Calculated properties

[DFT-HSE06] Ti2SnS6 (P-3m1): calculated smallest direct gap = 1.322 eV
[r2SCAN+D3(BJ)] CBr4 (I-42m), at 2 GPa: volume = 25.7 Å³ per atom [experiment: CBr4 (C2/c) at ambient pressure: volume = 31.88 Å³/atom (diffraction)]
[DFT-r2SCAN] HfZrAl2N4 (R3m): density = 7.759 g/cm³, mean distance to the nearest neighbour = 2.110 Å, lattice constant a = 3.043 Å, lattice constant c = 30.40 Å, mean distance from the Al site to its 6 nearest neighbours = 2.093 Å
[DFT-PBEsol] TiNb4C4 (I4/m), +1% uniaxial strain along [110]: volume = 12.1 Å³ per atom
[SevenNet-0 (machine-learned potential)] NaAlSiSe4 (I-4) (remark: without LO-TO splitting): highest zone-center phonon frequency = 375 cm⁻¹
[PBEsol+DMFT] Cu4FeSi2S7 (C2) (remark: not the ground state): calculated band gap = 1.38 eV
[PBEsol+DMFT] CaPbHfNbO6 (P4/nmm): largest lasting moment of a d shell in the paramagnet = 0.359 μB, largest instantaneous moment of a d shell = 1.469 μB, mass enhancement of the quasiparticles = 1.268
[vdW-DF-C09] Sc5RhPd4 (P4/mmm): density of states within about 0.2 eV of the Fermi level = 0.637 states/eV per atom
[DFT-r2SCAN] Mn6ZnSn (Pm), at 4 GPa (remark: doubtful: the cell isn't fully relaxed): volume = 14.3 Å³ per atom
[DFT-r2SCAN] Sr3Pd3Ga2Sn (Amm2): density of states within about 0.4 eV of the Fermi level = 0.438 states/eV per atom
[DFT-r2SCAN] MnPtTe (R3m), -1% uniaxial strain along [1-100]: lattice constant c = 10.98 Å, density = 9.984 g/cm³, mean distance to the nearest neighbour = 2.719 Å, shortest distance from Pt to its first shell of neighbours = 2.719 Å, longest distance from Pt to its first shell of neighbours = 2.747 Å
[PET-OMat-S (machine-learned potential)] D019 WCo3 (P63/mmc), +0.8% biaxial strain in the (10-10) plane: volume = 11.6 Å³ per atom [experiment: unstrained WCo3 (P63/mmc): volume = 11.69 Å³/atom (diffraction)]
[DFT-r2SCAN] InAu2Bi (P-1): volume = 24.1 Å³ per atom
[DFT-HSE06] Cu3AuSn6 (R-3m), -1% uniaxial strain along [0001]: volume = 21.7 Å³ per atom
[DFT-HSE06] Au2CdGeTe4 (Amm2): density of states within about 0.4 eV of the Fermi level = 0.270 states/eV per atom
[DFT-r2SCAN] Mg4LaAl3 (P4/mmm): density = 2.729 g/cm³, mean distance to the nearest neighbour = 2.817 Å, lattice constant a = 4.599 Å, lattice constant c = 9.122 Å, mean distance from the Al site to its first shell of neighbours = 2.751 Å